Calculated properties

formula & symmetry & experiment & theory & energy of formation [eV per atom] \\
\hline
S9 Te3 & R3 & - & r2SCAN+rVV10 & 0.07 \\
Ni2In-type SrF2 & P63/mmc & SrF2 (Fm-3m): formation enthalpy -1217 kJ/mol (298 K, experimental value from the JANAF tables) & DFT (r2SCAN) & -4.10 \\
Ca1 F4 Sr1 & P21/m & - & DFT (r2SCAN) & -4.20 \\
W1 Zn1 Zr1 & Imma & - & DFT (PBE) & -0.06 \\